Calculated properties

MnFe3O5 (space group Cmcm, orthorhombic) by r²SCAN+U+rVV10 => bulk modulus 189 GPa
NdRhIn2 (space group Cmcm, orthorhombic) by r²SCAN+rVV10 => bulk modulus 94 GPa
La2IrCu3 (space group Pmmn) by r²SCAN => bulk modulus 83 GPa
Pt7Ge (space group Fm-3m) by GGA-PBEsol => bulk modulus 262 GPa
Cu2GaGePS3 (space group Cm) by r²SCAN => bulk modulus 85 GPa
Sm16OsZn7Sb32 (space group I-42m, tetragonal) by r²SCAN+rVV10 => bulk modulus 68 GPa
Ce2Co3Ge5 (space group Ibam, orthorhombic) by r²SCAN => bulk modulus 104 GPa
Pt5Ge (space group C2/m) by DFT-LDA => bulk modulus 268 GPa
AuTi5N4 (space group P6_3/mmc, hexagonal) by GGA-PBEsol => bulk modulus 243 GPa
Nb5Ga3 (space group I4/mcm) by r²SCAN => bulk modulus 176 GPa
Gd2Co2AlC (space group Immm, orthorhombic) by r²SCAN => bulk modulus 109 GPa
MnCr2O4 (space group Fd-3m) by r²SCAN+U => bulk modulus 187 GPa; vs experimental value: bulk modulus 212 GPa (powder, 300 K, synchrotron XRD in helium-loaded diamond-anvil cell)